First-principles data

formula; symmetry; case; lab value; functional; remark; calculated electronic band gap [eV]
Ba3SrRh2H10; Pmm2, #25; -; -; PBEsol; -; 0.38
Cr3Fe (0001) surface; R-3m, #166; 4.0 Å thin film; -; r²SCAN; doubtful; 0.00
ZnInGeAs3; Cm, #8; -; -; LDA; -; 0.00
AuCuGa2O4 (11-20) surface; P-6m2, #187; 4.5 Å thin film; -; PBEsol; -; 0.33
Cs2KRbAs6; Fmm2, #42; -; -; PBEsol; -; 0.25
ScGaAlInN4; Pm, #6; -; -; HSE06; -; 2.95
Hg3ZnSe2Te2 (11-20) surface; R3m, #160; 8.8 Å thin film; -; HSE06; -; 1.52
Mg2AuAl; Fmmm, #69; -; -; LDA; -; 0.00
Pb2Sn2MgCdSe6; C2; -; -; TPSS; -; 0.34
Ti3Rh; Cmcm, #63; -; -; vdW-DF3-opt1; -; 0.00
KAuBr3; -; thin film exposing the (100) face, ≈11-Å-thick layer, indices in the ordered crystal's lattice basis; -; optB88-vdW; -; 0.41
Pd5Sn; R32, #155; -; -; AM05; -; 0.00
lutetium pyrosilicate (Lu2Si2O7); P21/c, #14; -; Lu2Si2O7 (C2/m): optical gap = 7.15 eV (10 K, exciton peak in synchrotron VUV luminescence excitation); vdW-DF2; -; 4.84
Cu4Al4S4Te3Se; Pm, #6; -; -; HSE06; -; 1.09
Ti2Pt3Se10; C2/m, #12; -; -; rVV10; -; 0.00
NiV2F12; P-1, #2; -; -; HISS; -; 4.03